crystal, space group, theory, result, measured
antiperovskite AlCY3, -, r2SCAN+rVV10, "plasmonic FOM (−Re ε/Im ε) at 633 nm 0.00; reflectance (633 nm) 43 %; light transmittance τv of a layer of thickness 10 nm under daylight illumination 25 %; difference in %R between polarizations (λ = 633 nm) 0 points; average interband ε2 from 800 to 2500 nm 17.5; volume-normalized absorption cross-section of a small spherical particle in water, averaged over λ = 700–1350 nm 4.9 μm² per μm³", -
Au2HgPd, No. 123, "phonons alone in r2SCAN, at 300 K", electron mean free path λ at 300 K (r2SCAN) 27.5 nm, -
YbNi, Pm-3m, r2SCAN+rVV10, crystallographic density Dx 10.75 g cm⁻³; E_hull (compound itself excluded from the hull) 86 meV atom⁻¹; atomization energy per atom 3.76 eV per atom; DOS at the Fermi level 2.57 per eV per atom, -
boron nitride, No. 187, HSE06, calculated Eg^dir 5.89 eV, "BN (hexagonal (h-BN), P63/mmc): smallest direct gap 6.4 eV (film, 300 K, photocurrent spectroscopy)"